Calculated properties

We ran GGA-PBEsol on ordered Al<sub>0.5</sub>Ga<sub>1.5</sub>O<sub>3</sub> in R3, rhombohedral (+2% isotropic strain within the (0001) plane) and found that its volume is 9.7 Å³/atom.
We ran rVV10 on W5Se2 in I4/mmm and found that its volume is 18.1 Å³/atom.
We ran GGA-PBEsol on Ca2LiGa3Al4 in P-4m2 and found that its volume is 19.6 Å³/atom.
We ran r²SCAN+rVV10 on Pt<sub>4</sub>ZrS<sub>7</sub>Se<sub>3</sub> in P3m1, trigonal (+0.8% isotropic strain within the (0001) plane) and found that its volume is 20.2 Å³/atom.
When NbGaO<sub>4</sub> in Cmmm, orthorhombic is calculated with HSE06, the volume is 10.8 Å³/atom. When NbGaO4 (C2) is measured, the volume is 12.59 Å³/atom (diffraction).
We ran PET-OMat-S (machine-learned potential) on Pt<sub>7</sub>Mn<sub>3</sub> in C2/m, monoclinic (uniaxial strain ∥ [010]: -1%) and found that its volume is 15.1 Å³/atom.
We ran GGA-PBEsol on TiRh7 in Fm-3m (+2% biaxial strain in the (110) plane) and found that its volume is 14.0 Å³/atom.
We ran r²SCAN on ordered In<sub>0.25</sub>Al<sub>0.75</sub>As in I4/mmm, tetragonal and found that its volume is 19.5 Å³/atom.
When Hf4ZrS8Te2 in C2/m (at 0.5 GPa) is calculated with rev-vdW-DF2, the volume is 23.9 Å³/atom.
When K<sub>3</sub>SiCl<sub>7</sub> in P4/mbm, tetragonal is calculated with r²SCAN, the volume is 26.9 Å³/atom.
When SiSn in P63mc is calculated with MS2, the volume is 27.1 Å³/atom.
When Al<sub>2</sub>Ga<sub>2</sub>NAs<sub>3</sub> in P3m1, trigonal is calculated with r²SCAN, the volume is 19.5 Å³/atom.
When NiPtGe<sub>2</sub> in Pm, monoclinic (+2.4% isotropic strain within the (100) plane) is calculated with PET-OMat-S (machine-learned potential), the volume is 15.6 Å³/atom.
We ran r²SCAN on Pb<sub>3</sub>S<sub>2</sub>Se in P6<sub>3</sub>/mmc, hexagonal and found that its volume is 33.5 Å³/atom.
When ZnSe in P4<sub>2</sub>/mnm, tetragonal is calculated with PET-OMAD-S (machine-learned potential), the volume is 23.5 Å³/atom. Measurements on ZnSe (F-43m) find a volume of 22.55 Å³/atom (diffraction).
We ran MACE-MPA-0 (machine-learned potential) on RbSmO2 in R-3m (+0.75% uniaxial strain along [0001]) and found that its volume is 18.8 Å³/atom. Experiment gives unstrained RbSmO2 (R-3m) a volume of 18.23 Å³/atom (diffraction).